DFT results

DFT (PBEsol) run on PdSeS in #29, (010) surface plane, 17.6 Å film finished: calculated Eg = 0.00 eV; vs measured: bulk PdSeS (alloy, Pbca): band gap 0.65 eV
DFT-LDA run on SnSiGe2 in #156, Bi substituting for Sn (next to 4 Ge), 1 in 8 finished: substitution energy = 0.81 eV
DFT (PBE) run on Si (silicon), neutral interstitial Li, 32-atom cell, from the pure elements finished: formation energy E_f = 0.30 eV
r2SCAN meta-GGA run on MoW2N3 in #155 finished: formation energy = -0.25 eV atom⁻¹
HSEsol run on SnSb2Te4 in #166, freestanding sheet, 2 layers finished: IP = 5.10 eV
HSE06 hybrid DFT run on orthorhombic perovskite SZO in #62, (100) surface plane, 8.8 Å film finished: calculated smallest valence-to-conduction band gap at the same k-point = 5.027 eV
HSE06@PBE run on Al3BN4, freestanding sheet finished: IP = 6.22 eV
DFT (PBE) run on GaAlAsSb in #160, neutral Al vacancy defect, 28-atom cell, from the pure elements finished: formation energy E_f = 2.80 eV
SCAN run on KCrS2 (potassium chromium disulfide) in #166, neutral S self-interstitial, 28-atom cell, from the pure elements (remark: doubtful: it includes the strain energy of another functional's geometry) finished: formation energy E_f = 1.73 eV
PBE+D3(BJ) run on HfTe2 (hafnium ditelluride) in #164, freestanding sheet, 1 layer finished: E_vac − EF = 4.69 eV
r2SCAN meta-GGA run on Hf3ZrTi2N6 in #2 finished: near-Fermi-level density of states (DOS, window half-width ≈ 0.4 eV) = 0.367 states/eV per atom
HSE06 hybrid DFT run on wurtzite InAs in P63mc, (10-10) surface, 15.1 Å film finished: calculated Eg = 0.92 eV; vs measured: InAs (wurtzite, P63mc): band gap 0.44 eV (nanostructure, 300 K, polarized photocurrent spectroscopy)
r2SCAN meta-GGA run on rock-salt indium nitride finished: polycrystalline longitudinal sound velocity = 6.256 km/s, transverse elastic wave velocity in the polycrystal = 3.590 km/s, elastic Debye temperature θD = 509.4 K; vs measured: InN (wurtzite, P63mc): Debye temperature 660 K (calorimetric, calorimetry)
DFT-LDA run on InAlO3 in #155 finished: calculated largest energy gap near the Fermi level = 2.463 eV, calculated E_gap (HOMO-LUMO) = 2.463 eV
DFT-LDA run on Si2CGe in #156 finished: near-Fermi-level density of states (DOS, window half-width ≈ 0.2 eV) = 0.262 states/eV per atom
revPBE+D3 run on Hg4S2TeSe in #115, neutral Hg self-interstitial, 32-atom cell, from the pure elements (remark: doubtful: it includes the strain energy of another functional's geometry) finished: formation energy E_f = 0.82 eV
DFT (PBEsol) run on SrCa3O4 in R-3m (remark: without LO-TO splitting) finished: highest optical phonon frequency at Γ = 514 cm-1
DFT-LDA run on W2MoS6, Bi substituting for W (site 1 of 2) in a sheet, 25% Bi (remark: doubtful) finished: M_tot per cell = 0.002 Bohr magnetons, maximum atom-resolved spin moment = 0.001 Bohr magnetons
HSE06@PBE run on Na2GeO3 (sodium germanate) in #36 finished: calculated largest energy gap near the Fermi level = 4.842 eV, calculated E_gap (HOMO-LUMO) = 4.842 eV
DFT (PBEsol) run on SnCd2Se2Te in P-3m1 finished: near-Fermi-level density of states (DOS, window half-width ≈ 0.2 eV) = 0.132 states/eV per atom
PBEsol+D3(BJ) run on Cd4HgS5 in #160, (11-20) surface plane, 4.1 Å film (remark: doubtful: it includes the strain energy of another functional's geometry) finished: surface energy σ = 0.59 J/m^2
r²SCAN+SOC run on WZrSi2 in Pmc21 finished: near-Fermi-level density of states (DOS, window half-width ≈ 0.2 eV) = 0.642 states/eV per atom
EAM (force field) run on CsCl-type cobalt aluminide finished: volume per atom = 10.9 Å³ per atom
DFT (PBE) run on Nb2AlC MAX phase in #194, Ga substituting for Al, 12.5% Ga finished: near-Fermi-level density of states (DOS, window half-width ≈ 0.4 eV) = 0.372 states/eV per atom